{"formula": "Hg₄S₂Te₃Zn", "sg": "R3m, no. 160", "xc": "DFT-PBEsol", "volume [Å³ per atom]": 29}
{"formula": "lead gold oxide Pb₅Au₂O₈", "sg": "I4/mmm, no. 139", "case": "keeping the Ba₅Au₂O₈ lattice", "xc": "HSE12s", "calculated band-gap energy [eV]": 1.0}
{"formula": "potassium thallium sulfide KTlS₃", "sg": "Cmc2₁, no. 36", "case": "shear strain of +1.12% between the [001] and [010] directions", "xc": "DFT-r2SCAN", "remark": "without LO-TO splitting", "maximum zone-center phonon frequency (no LO-TO splitting) [cm^-1]": 460}
{"formula": "In2Al2PSb3", "sg": "R3m", "xc": "PET-OMAD-S (machine-learned potential)", "bulk modulus K [GPa]": 50}
{"formula": "NbS₄Te₂W₂", "sg": "Cm, no. 8", "case": "pressure: 3 GPa", "xc": "optB88-vdW", "volume [Å³ per atom]": 20}
{"formula": "monoclinic GaTe", "sg": "C2/m, no. 12", "case": "ε_[010] = +1.5%, uniaxial", "lab value": "unstrained GaTe (C2/m): volume = 29.94 Å³/atom (diffraction)", "xc": "rVV10", "volume [Å³ per atom]": 32}
{"formula": "MnPtCu2", "sg": "I4/mmm", "xc": "DFT-r2SCAN", "unit-cell edge length a [Å]": 3.740, "lattice parameter c [Å]": 7.574, "density [g/cm³]": 11.82, "mean nearest-neighbour distance [Å]": 2.644}
{"formula": "V6Mo3ZnW2", "sg": "Immm", "xc": "WC", "DOS within ~0.4 eV of EF [states/eV per atom]": 0.816}
{"formula": "Cd3STe2", "sg": "P63mc", "xc": "DFT-PBEsol", "heat of formation [eV per atom]": -0.4}
{"formula": "tin telluride Sn₂Te₅", "sg": "C2/m, no. 12", "xc": "DFT-PBEsol", "GH [GPa]": 10.70, "VRH Young's modulus [GPa]": 26.77, "Poisson's ratio (Hill)": 0.252, "longitudinal acoustic velocity (polycrystalline average) [km s⁻¹]": 2.266, "isotropic aggregate VS [km s⁻¹]": 1.306, "Debye temperature derived from elastic moduli [K]": 134.4}
{"formula": "rock-salt NY", "sg": "Fm3̄m, no. 225", "case": "+3% strain along [001], no Poisson relaxation", "lab value": "unstrained NY (Fm-3m): band gap = 1.5 eV", "xc": "DFT-HSE06", "calculated band-gap energy [eV]": 1.1}
{"formula": "beryllium zinc telluride BeZn₄Te₅", "sg": "R3m, no. 160", "xc": "PET-OMAD-S (machine-learned potential)", "volume [Å³ per atom]": 27}
{"formula": "cesium magnesium arsenide CsMg₄As₃", "sg": "P4/mmm, no. 123", "xc": "DFT-PBEsol", "bulk modulus K [GPa]": 29}
{"formula": "barium strontium calcium telluride BaSr₂CaTe₄", "sg": "P2/m, no. 10", "xc": "DFT-r2SCAN", "remark": "without LO-TO splitting", "maximum zone-center phonon frequency (no LO-TO splitting) [cm^-1]": 166}
{"formula": "silver gallium selenide AgGaSe₂", "sg": "R3̄m, no. 166", "lab value": "AgGaSe2 (I-42d): volume = 24.42 Å³/atom (diffraction)", "xc": "DFT (LDA)", "volume [Å³ per atom]": 23}
{"formula": "rubidium lead chloride Rb₂PbCl₆", "sg": "Fm3̄m, no. 225", "xc": "DFT-PBEsol", "remark": "without LO-TO splitting", "maximum zone-center phonon frequency (no LO-TO splitting) [cm^-1]": 272}